DFT results

* ScHf3Te8 in C2/m, #12, 2D sheet, 1 ML: optB88-vdW (remark: doubtful: it includes the strain energy of another functional's geometry) formation energy from the elements -0.81 eV/atom
* BaAg2In2 in P4/nmm: PET-OMAD-S (machine-learned potential) formation energy from the elements -0.30 eV/atom
* Al2GeS in I-42d, #122: WC (remark: doubtful: it includes the strain energy of another functional's geometry) formation energy from the elements -0.42 eV/atom
* Ti6CuAl2 in P-62m, #189: PET-MAD-S 1.6 (machine-learned potential) formation energy from the elements -0.22 eV/atom
* SrNbO3 in R-3c: BEEF-vdW (remark: doubtful: it includes the strain energy of another functional's geometry) formation energy from the elements -2.90 eV/atom
* orthorhombic RuB2: r2SCAN meta-GGA formation energy from the elements -0.31 eV/atom
* LiMg3Rh4Zn4 in Cm, #8: PET-MAD-S 1.6 (machine-learned potential) formation energy from the elements -0.41 eV/atom
* Ru3Pt2Ni in Cm: r2SCAN meta-GGA formation energy from the elements 0.06 eV/atom
* Cd3HgMg2O6 in P1, #1: DFT (PBEsol) formation energy from the elements -1.46 eV/atom
* filled skutterudite YFe4P12: r²SCAN+rVV10 formation energy from the elements -0.57 eV/atom
* ZrNiCu4 in F-43m, #216: r2SCAN meta-GGA formation energy from the elements -0.16 eV/atom
* ScZr2Zn3 in P4/mmm, #123: r2SCAN meta-GGA formation energy from the elements -0.35 eV/atom
* InTaOBr4 in C2, #5, 2D sheet, 1 ML: DFT (PBEsol) (remark: doubtful: it includes the strain energy of another functional's geometry) formation energy from the elements -1.42 eV/atom
* YZr2Ga in Cmcm, #63: r2SCAN meta-GGA formation energy from the elements -0.38 eV/atom
* Pd2Au3In8 in Cmmm: DFT-LDA formation energy from the elements -0.28 eV/atom
* CaHgBr2 in R-3m: PET-OMat-S (machine-learned potential) formation energy from the elements -1.63 eV/atom
* Mg6Ir4ZnCdSi4 in Cm: MACE-MPA-0 (machine-learned potential) formation energy from the elements -0.50 eV/atom
* HfTaS2Se2 in P2/m, #10: DFT-LDA (remark: doubtful: it includes the strain energy of another functional's geometry) formation energy from the elements -1.27 eV/atom
* InGaNSb in Pmn21: r²SCAN+SOC formation energy from the elements 0.00 eV/atom
* LaScPd10Ge4 in C2/m, #12: r2SCAN meta-GGA formation energy from the elements -0.64 eV/atom
* SrTeF6 in C2/m, #12: r2SCAN meta-GGA formation energy from the elements -2.88 eV/atom
* Sr2Ca in I4/mmm, #139: DFT (PBEsol) formation energy from the elements 0.01 eV/atom
* SrSbO2Cl in Cmcm, #63: SevenNet-0+D3(BJ) (machine-learned potential) formation energy from the elements -2.26 eV/atom
* CaYAgAl in F-43m, #216: DFT (PBEsol) formation energy from the elements -0.30 eV/atom
* Sr4Ir3PtSi4 in I-42m, #121: DFT (PBEsol) formation energy from the elements -0.77 eV/atom
* In7GaSe8 in R3m, sheet, 1 layer: rVV10 formation energy from the elements -0.41 eV/atom
* CsIn3 in I-4m2: DFT (PBEsol) formation energy from the elements -0.17 eV/atom
* Mg2Sc2Pd3Pt9 in I4/mmm: HSE06 hybrid DFT formation energy from the elements -0.91 eV/atom
* Ag2S in P212121: PET-OMAD-S (machine-learned potential) formation energy from the elements -0.03 eV/atom [experimental value: Ag2S (alpha, orthorhombic, P21/c): formation enthalpy -32.59 kJ/mol (298 K)]
* cubic BaSi2: DFT-LDA (remark: doubtful: it includes the strain energy of another functional's geometry) formation energy from the elements -0.42 eV/atom [experimental value: BaSi2 (Pnma): formation enthalpy -0.484 eV/atom (powder, Knudsen effusion vapour pressures)]
* ordered Zr0.5Ti0.5O2 in C2/m, #12: r2SCAN meta-GGA formation energy from the elements -3.52 eV/atom [experimental value: ZrTiO4 (Pbcn): formation enthalpy -2024.1 kJ/mol (298 K)]
* Si2CGe in C2/m, #12: MACE-MPA-0 (machine-learned potential) formation energy from the elements 0.37 eV/atom